formula  symmetry  system  expt.  method  remark  volume [Å³/atom]
Ga₄Al₂As₃Sb₃  P3m1  -  -  PBEsol  -  26
C₂₂H₂₄S₂  P1̄  at 3 GPa  C22H24S2 (P-1) at ambient pressure: volume = 9.79 Å³/atom (300 K, diffraction)  rVV10  doubtful: the cell isn't fully relaxed  8
InGa2BSb4  P-4m2  -  -  MS1  -  27
TaNb₂Co₈Al intermetallic  R3m  +0.5% strain applied along the [0001] axis  -  PBEsol  -  12